Q: What does GGA-PBEsol give for RuNiSi2 [P2_1] (uniaxial strain ε = -1% along [001])?
A: The frequency of the lowest Γ-point optical mode (negative values denote imaginary frequencies) is 143.1 cm⁻¹.

Task: estimate the SevenNet-0+D3(BJ) (machine-learned potential) result for Ca2NCl [P-3m1].
Answer: cell volume per atom 19 A^3/atom

Task: estimate the rSCAN result for Cs3MoF6 [Fm-3m] (at a pressure of 15 GPa).
Answer: magnetic moment per atom 0.3 μB per atom

Q: What does HSE03 give for a nanosheet of W2MoS6?
A: The EA is 3.8 eV.

Q: What does RPBE give for Co3NiC2 [Pm] (biaxially strained by -2.4% in the (001) plane)?
A: The computed band gap is 0.0 eV.

Q: What does SevenNet-0 (machine-learned potential) give for ThIr2Si2 [P4/nmm] (remark: without LO-TO splitting)?
A: The highest Γ-point phonon frequency is 386 cm⁻¹.

Q: What does LDA (VWN) give for TaRuAlCo [Pmmm] (cell parameters taken from TaRuIrCo)?
A: The computed band gap is 0.0 eV.

Q: What does GGA-PBEsol give for silicon(IV) oxide (SiO2) [Pna2_1] (uniaxial strain ε = +1.2% along [001]) (remark: doubtful)?
A: The b-axis length is 7.016 Å.

Task: estimate the LDA result for titanium disulphide (TiS2) [P-3m1] (biaxially strained by +1.5% in the (0001) plane) (remark: without LO-TO splitting).
Answer: highest Γ-point phonon frequency 373 cm⁻¹

Q: What does BLYP give for 9R elemental lithium (uniaxial strain ε = -1% along [0001])?
A: The cell volume per atom is 19 A^3/atom.
When unstrained Li (R-3m) is measured, the volume is 21.06 Å³/atom (20 K, diffraction).

Task: estimate the GGA-PBEsol result for RuTiV2O8 [Cm] (cell parameters taken from HfTiV2O8).
Answer: average nearest-neighbour interatomic distance 1.837 Å and mean Ru-site bond distance (CN = 6) 2.010 Å

Task: estimate the LDA result for ScYAl2N4 [P4/mmm].
Answer: mh* (harmonic average over directions) 0.262 m0

Q: What does MACE-MPA-0 (machine-learned potential) give for PbCaTiSnO6 [F-43m]?
A: The formation enthalpy is -2.4 eV/atom.

Q: What does GGA-PBEsol give for Nb2TiWO8 [Cm]?
A: The cell volume per atom is 12 A^3/atom.

Task: estimate the GGA-PBEsol result for AlCNi3 [Pm-3m] (+4.5% [110] uniaxial strain, lateral dimensions fixed).
Answer: average nearest-neighbour interatomic distance 2.038 Å, shortest C–neighbor distance in the first coordination shell 1.867 Å and largest C–ligand distance in the first coordination shell 1.909 Å

Q: What does GGA-PBE give for Zn4S3Se [R3m]?
A: The effective mass of electrons is 0.15 m0.

Q: What does vdW-DF-cx give for L11 PtCo (remark: not the ground state)?
A: The cell volume per atom is 13 A^3/atom.
Experimentally, PtCo (P4/mmm) has a volume of 13.34 Å³/atom (diffraction).

Q: What does SCAN give for As2OTe2 [P4/nmm] (at a pressure of 4 GPa) (remark: doubtful)?
A: The density of states within about 0.2 eV of the Fermi energy is 0.124 states/eV per atom.

Task: estimate the LDA result for PbMgSe2 [P-6m2] (cell parameters taken from PbCdSe2).
Answer: computed band gap 0.0 eV

Task: estimate the PET-OMat-S (machine-learned potential) result for HfNb5CN5 [P4mm].
Answer: cell volume per atom 11 A^3/atom

Q: What does optB86b-vdW give for LaYAl2O6 [R32] (+1.5% biaxial strain in the (10-10) plane) (remark: doubtful: the cells may differ in a second way, such as a distortion that only some of them made, so their differences needn't come from the stated change)?
A: The computed band gap is 4.3 eV.

Q: What does GGA-PBE give for TaNbCSi [R3m]?
A: The lattice parameter along the a axis is 3.164 Å, the cell length c is 19.69 Å, the D_calc is 9.162 g cm⁻³ and the average nearest-neighbour interatomic distance is 2.326 Å.

Q: What does GGA-PBE give for SrMgBr4 [R-3m]?
A: The effective mass of electrons is 0.31 m0.

Task: estimate the PET-OMat-S (machine-learned potential) result for Fe2PdNi [P3m1] (at 10 GPa).
Answer: cell volume per atom 11 A^3/atom